formula; space group; system; functional; remark; result; measured
USb2; P4/nmm; -; HSEsol; -; "DOS within ~0.4 eV of EF 0.312 states/eV per atom; maximum spin magnetic moment on a single atom 2.042 μB"; ordered moment 1.9 μB (for U, at a low temperature, by neutron diffraction, on a single crystal)
MgCdSe2; P-3m1; -; HSE; -; computed band gap Eg 1.62 eV; -
Ag2MnGeS4; I-4; parallel spin alignment; rVV10; -; net magnetization 0.62 μB/atom; -
K2CdSiTe4; Fmm2; +0.75% isotropic strain within the (010) plane; HSE; -; "computed lowest direct band-gap energy E_dir 1.573 eV; hole effective mass (harmonic mean over directions) 0.609 m_0; E_strain 0.486 meV atom⁻¹; mean in-plane stress (negative in compression) 0.309 GPa"; -
SrPdBr6; R-3m; -; PET-MAD-S 1.6 (machine-learned potential); -; E_form -1.18 eV per atom; -
Be3HgSe4; P-43m; -; HSE; -; me* 0.17 m_0; -
Ag7Cu; C2/m; -; HSE; -; volume 17.1 Å³/atom; -
CsScMnI6; P312; -; PET-OMat-S (machine-learned potential); -; volume 48.2 Å³/atom; -
NiMn2S4; C2/m; -; WC; not the ground state; net magnetization 0.32 μB/atom; -
B2NP; Pmma; -; r²SCAN+D3(BJ); -; hole effective mass (harmonic mean over directions) 0.691 m_0; -
URh2Ge2; I4/mmm; +1.6% uniaxial strain along [100]; r²SCAN; -; net magnetization 0.04 μB/atom; -
NbNi5Mo6; Immm; -; r²SCAN+rVV10; -; DOS within ~0.4 eV of EF 1.137 states/eV per atom; -
MgIn7La4Pt2Li2; P1; -1.5% isotropic strain within the (001) plane; r²SCAN; -; "DOS within ~0.4 eV of EF 0.583 states/eV per atom; E_strain 3.545 meV atom⁻¹; mean in-plane stress (negative in compression) -1.612 GPa"; -
ZrSnS2Te2; P-3m1; -; LDA; doubtful: it includes the strain energy of another functional's geometry; E_form -0.67 eV per atom; -
CoAgSn2; P-3m1; -; vdW-DF; -; E_form 0.17 eV per atom; -
SnSiGeO6; P1; -; HSE06@PBE; -; computed band gap Eg 4.87 eV; -